DFT results

Formula	Space group	Case	Theory	Remark	Work function [eV]	lab value
VSe2 (vanadium diselenide)	P63/mmc	2D slab, 2 layers	r2SCAN+D3(BJ)	doubtful	5.35	VSe2 (P-3m1): work function = 5 eV (film, 1 layer, 300 K, synchrotron photoemission)
(110)-oriented CuNiRhZn surface	F-43m	4.1 Å film	r2SCAN+rVV10	-	4.82	-
P3Tc2	-	(100)-cut slab, about 10 Å thick	DFT-LDA	-	5.28	-
(001)-oriented C4Ta2Ti3 surface	C2/m	6.5 Å film	GGA-PBEsol	-	3.83	-
(10-10)-oriented hexagonal Laves phase Be2Re surface	-	7.5 Å film	TASK	-	4.25	-
(100)-oriented Ba4Ca5Sr4 surface	I4/m	22.2 Å film	AM05	-	0.59	-
CuNi	-	(001)-cut slab, about 12 Å thick, with Mn for the outermost Cu	HSE	doubtful	4.22	-
(001)-oriented AsPdS surface	P213	5.9 Å film	GGA-PBEsol	-	5.06	-